Sr$_{2}$(O$_{2}$)(OH)$_{2}$ (C2/m)
functional: DFT (r2SCAN)
bulk modulus: 37 GPa

CuNiO$_{2}$ (C2/m)
functional: DFT (r2SCAN)
highest magnetic moment on any atom: 1.55 Bohr magnetons
net magnetization: 0.00 T

BiBe$_{31}$InTe$_{31}$ (R3m)
functional: DFT (r2SCAN)
ΔH$_{f}$: -0.43 eV per atom

LiCuAlBS$_{4}$ (Pc)
functional: a fit to the RPA's screening (on r²SCAN's bands)
inverse screening length μ: 1.29 Å⁻¹

Ca$_{6}$BeZn$_{14}$Sb$_{14}$ (P3), spin-unpolarized
functional: HSEsol
crystal density: 5.50 g cm⁻³

KSc$_{3}$O$_{5}$ (P-6m2)
functional: DFT (r2SCAN)
crystal density: 3.59 g cm⁻³
E$_{coh}$ per atom: 6.41 eV per atom

rock-salt silver iodide
functional: r²SCAN+rVV10
average volume per atom: 27.9 Å³/atom
observed: AgI (P6mm): volume 34.45 Å³/atom (diffraction)

K$_{12}$Hg$_{2}$BiTe$_{5}$ (R3m)
functional: r²SCAN+rVV10
ΔH$_{f}$: -0.98 eV per atom

Mg$_{4}$Zn$_{2}$As$_{2}$Te$_{3}$ (P6$_{3}$/mmc)
functional: r²SCAN+rVV10
crystal density: 5.08 g cm⁻³
E$_{compound}$ − E$_{competing}$ phases: 19 meV atom⁻¹
E$_{coh}$ per atom: 2.94 eV per atom

Na$_{7}$CuMo$_{4}$O$_{16}$ (P2/m)
functional: DFT (r2SCAN)
bulk modulus: 64 GPa

Sn3GeO8 (Immm)
functional: DFT (r2SCAN)
ΔH$_{f}$: -1.82 eV per atom

NaBa$_{4}$Sb$_{3}$ (Pnma)
functional: r²SCAN+rVV10
crystal density: 4.85 g cm⁻³
E$_{compound}$ − E$_{competing}$ phases: 53 meV atom⁻¹
E$_{coh}$ per atom: 3.45 eV per atom

LaPrSn$_{6}$ (Amm2)
functional: DFT (r2SCAN)
average volume per atom: 29.1 Å³/atom

K$_{2}$Zn$_{2}$ZrS$_{5}$ (Cmcm), elements: K and Zn
functional: DFT (r2SCAN)
energy cost of the most favourable interchange of one potassium atom and one zinc atom: 2.47 eV

ScPd6Sn (P4/mmm), (100) surface
functional: DFT (r2SCAN)
work function φ: 4.48 eV

Lu4Hf6Ga2N5 (C2/m), (001) surface
functional: DFT (PBEsol)
work function φ: 3.26 eV